{"compound": "HgSr", "space_group": "#221", "method": "PBE", "volumetric mass density [g/cm³]": 7.374, "average nearest-neighbour interatomic distance [angstrom]": 3.480, "unit cell dimension a [angstrom]": 4.019, "mean bond length between the Sr site and its 8 nearest neighbours [angstrom]": 3.480, "measured": "a = 3.953 Å (Guinier powder X-ray diffraction)"}
{"compound": "CoNi₃SiPb₃", "space_group": "#6", "method": "PBEsol", "volumetric mass density [g/cm³]": 10.97, "average nearest-neighbour interatomic distance [angstrom]": 2.411, "unit cell dimension a [angstrom]": 6.036, "length of lattice vector b [angstrom]": 3.536, "length of lattice vector c [angstrom]": 6.277, "interaxial angle β in the conventional cell [deg]": 92.05}
{"compound": "cadmium(II) telluride", "space_group": "#194", "method": "PBEsol", "volumetric mass density [g/cm³]": 7.296, "average nearest-neighbour interatomic distance [angstrom]": 3.012, "unit cell dimension a [angstrom]": 4.236, "length of lattice vector c [angstrom]": 7.030, "mean bond length between the Cd site and its 8 nearest neighbours [angstrom]": 3.138, "measured": "CdTe (F-43m): density = 5.85 g/cm³ (300 K)"}
{"compound": "La2PdSiO6", "space_group": "P4/mmm", "method": "PBE", "volumetric mass density [g/cm³]": 6.856, "average nearest-neighbour interatomic distance [angstrom]": 2.031, "unit cell dimension a [angstrom]": 3.888, "length of lattice vector c [angstrom]": 8.146, "mean bond length between the Pd site and its 4 nearest neighbours [angstrom]": 1.944}
{"compound": "La2Nb2O9", "space_group": "C2/m", "method": "PBEsol", "volumetric mass density [g/cm³]": 5.327, "average nearest-neighbour interatomic distance [angstrom]": 2.002, "unit cell dimension a [angstrom]": 15.41, "length of lattice vector b [angstrom]": 3.858, "length of lattice vector c [angstrom]": 6.737, "interaxial angle β in the conventional cell [deg]": 108.9}
{"compound": "SnZn2SeTe2", "space_group": "P3m1", "method": "rev-vdW-DF2", "volumetric mass density [g/cm³]": 6.562, "average nearest-neighbour interatomic distance [angstrom]": 2.842, "unit cell dimension a [angstrom]": 4.111, "length of lattice vector c [angstrom]": 10.09, "mean radius of the first coordination shell around the zinc site [angstrom]": 2.828}
{"compound": "strontium monoxide", "space_group": "#129", "method": "PBEsol", "volumetric mass density [g/cm³]": 5.233, "average nearest-neighbour interatomic distance [angstrom]": 2.423, "unit cell dimension a [angstrom]": 4.392, "length of lattice vector c [angstrom]": 3.408, "shortest interatomic distance involving Sr [angstrom]": 2.423, "measured": "SrO (Fm-3m): density = 5.009 g/cm³ (298 K)"}
{"compound": "GeZnO2", "space_group": "P4/nmm", "method": "rev-vdW-DF2", "volumetric mass density [g/cm³]": 4.707, "average nearest-neighbour interatomic distance [angstrom]": 2.063, "unit cell dimension a [angstrom]": 3.843, "length of lattice vector c [angstrom]": 8.124, "mean bond length between the Ge site and its 4 nearest neighbours [angstrom]": 2.131}
{"compound": "ScBP₂", "space_group": "#12", "method": "PBE", "volumetric mass density [g/cm³]": 3.312, "average nearest-neighbour interatomic distance [angstrom]": 2.082, "unit cell dimension a [angstrom]": 10.64, "length of lattice vector b [angstrom]": 3.225, "length of lattice vector c [angstrom]": 7.474, "interaxial angle β in the conventional cell [deg]": 113.0}
{"compound": "Cs2CaV4O12", "space_group": "P4/mmm", "method": "r2SCAN", "volumetric mass density [g/cm³]": 3.462, "average nearest-neighbour interatomic distance [angstrom]": 1.886, "unit cell dimension a [angstrom]": 7.786, "length of lattice vector c [angstrom]": 5.551, "mean bond length between the Ca site and its 8 nearest neighbours [angstrom]": 2.506}
{"compound": "Sc3GaN4", "space_group": "Cmmm", "method": "PBE", "volumetric mass density [g/cm³]": 4.867, "average nearest-neighbour interatomic distance [angstrom]": 2.204, "unit cell dimension a [angstrom]": 6.243, "length of lattice vector b [angstrom]": 9.042, "length of lattice vector c [angstrom]": 3.151, "mean bond length between the Ga site and its 6 nearest neighbours [angstrom]": 2.222}
{"compound": "cuprite (red copper oxide)", "system": "-1.2% biaxial strain in the (110) plane", "method": "PBEsol", "volumetric mass density [g/cm³]": 6.284, "average nearest-neighbour interatomic distance [angstrom]": 1.832, "d_min(O–first shell) [angstrom]": 1.831, "distance from oxygen to the furthest atom in its first coordination sphere [angstrom]": 1.833, "strain along the (110) plane normal [%]": 2.208, "measured": "unstrained Cu2O (cubic, Pn-3m): density = 6 g/cm³ (298 K)"}
{"compound": "cubic double perovskite GaSr₂SbO₆", "system": "-1% biaxial strain in the (110) plane", "method": "PBEsol", "volumetric mass density [g/cm³]": 6.363, "average nearest-neighbour interatomic distance [angstrom]": 2.115, "d_min(O–first shell) [angstrom]": 1.938, "distance from oxygen to the furthest atom in its first coordination sphere [angstrom]": 1.971, "strain along the (110) plane normal [%]": 0.658, "measured": "unstrained GaSr2SbO6 (tetragonal, I4/m): density = 6.22 g/cm³"}
{"compound": "CaH₂GeO₄", "space_group": "#122", "method": "r2SCAN", "volumetric mass density [g/cm³]": 3.631, "average nearest-neighbour interatomic distance [angstrom]": 1.430, "unit cell dimension a [angstrom]": 7.089, "length of lattice vector c [angstrom]": 6.506, "mean bond length between the Ca site and its 8 nearest neighbours [angstrom]": 2.509}
{"compound": "ordered GaP₀.₇₅As₀.₂₅", "space_group": "#38", "method": "PBEsol", "volumetric mass density [g/cm³]": 4.481, "average nearest-neighbour interatomic distance [angstrom]": 2.364, "unit cell dimension a [angstrom]": 3.885, "length of lattice vector b [angstrom]": 7.767, "length of lattice vector c [angstrom]": 10.97, "mean bond length between the Ga site and its 4 nearest neighbours [angstrom]": 2.378}
{"compound": "WIrO₅", "space_group": "#38", "method": "PBEsol", "volumetric mass density [g/cm³]": 8.289, "average nearest-neighbour interatomic distance [angstrom]": 1.893, "unit cell dimension a [angstrom]": 3.770, "length of lattice vector b [angstrom]": 3.924, "length of lattice vector c [angstrom]": 12.35, "mean bond length between the Ir site and its 6 nearest neighbours [angstrom]": 1.965}
{"compound": "scandium orthotantalate", "space_group": "#4", "method": "PBE", "volumetric mass density [g/cm³]": 7.181, "average nearest-neighbour interatomic distance [angstrom]": 2.027, "unit cell dimension a [angstrom]": 5.058, "length of lattice vector b [angstrom]": 5.096, "length of lattice vector c [angstrom]": 5.277, "interaxial angle β in the conventional cell [deg]": 99.69}
{"compound": "ordered CoS₀.₅Se₀.₅", "space_group": "#11", "method": "PBE", "volumetric mass density [g/cm³]": 5.763, "average nearest-neighbour interatomic distance [angstrom]": 2.203, "unit cell dimension a [angstrom]": 5.745, "length of lattice vector b [angstrom]": 3.307, "length of lattice vector c [angstrom]": 7.076, "interaxial angle β in the conventional cell [deg]": 101.1}
{"compound": "cubic Sb₂Pb₂O₇", "system": "-2% uniaxial strain along [110]", "method": "PBE", "volumetric mass density [g/cm³]": 8.067, "average nearest-neighbour interatomic distance [angstrom]": 2.120, "d_min(Pb–first shell) [angstrom]": 2.284, "distance from lead to the furthest atom in its first coordination sphere [angstrom]": 2.404, "mean transverse normal strain [%]": 0.536}
{"compound": "ordered Ga₀.₅Al₀.₅N", "space_group": "#156", "method": "r2SCAN", "volumetric mass density [g/cm³]": 4.745, "average nearest-neighbour interatomic distance [angstrom]": 1.910, "unit cell dimension a [angstrom]": 3.147, "length of lattice vector c [angstrom]": 15.27, "mean bond length between the Ga site and its 4 nearest neighbours [angstrom]": 1.939}
{"compound": "ordered Hf₀.₂₅Zr₀.₇₅Si", "space_group": "#59", "method": "PBEsol", "volumetric mass density [g/cm³]": 6.681, "average nearest-neighbour interatomic distance [angstrom]": 2.712, "unit cell dimension a [angstrom]": 3.877, "length of lattice vector b [angstrom]": 7.566, "length of lattice vector c [angstrom]": 9.567, "mean radius of the first coordination shell around the zirconium site [angstrom]": 2.942}
{"compound": "ordered In₀.₅Ga₀.₅S₀.₅Te₀.₂₅Se₀.₂₅", "space_group": "#143", "method": "PBE+D3(BJ)", "volumetric mass density [g/cm³]": 4.971, "average nearest-neighbour interatomic distance [angstrom]": 2.543, "unit cell dimension a [angstrom]": 6.716, "length of lattice vector c [angstrom]": 16.41}
{"compound": "Cd₂BeO₃", "space_group": "#44", "method": "PBE", "volumetric mass density [g/cm³]": 6.060, "average nearest-neighbour interatomic distance [angstrom]": 1.857, "unit cell dimension a [angstrom]": 3.194, "length of lattice vector b [angstrom]": 9.971, "length of lattice vector c [angstrom]": 4.850, "mean bond length between the Cd site and its 4 nearest neighbours [angstrom]": 2.219}
{"compound": "RuPbO₃", "space_group": "#74", "method": "PBEsol", "volumetric mass density [g/cm³]": 9.801, "average nearest-neighbour interatomic distance [angstrom]": 2.090, "unit cell dimension a [angstrom]": 5.543, "length of lattice vector b [angstrom]": 7.726, "length of lattice vector c [angstrom]": 5.638, "mean bond length between the Pb site and its 5 nearest neighbours [angstrom]": 2.496, "measured": "a = 5.57, b = 7.745, c = 5.662 Å (25 K, synchrotron X-ray and neutron powder diffraction, on the paper's own axes)"}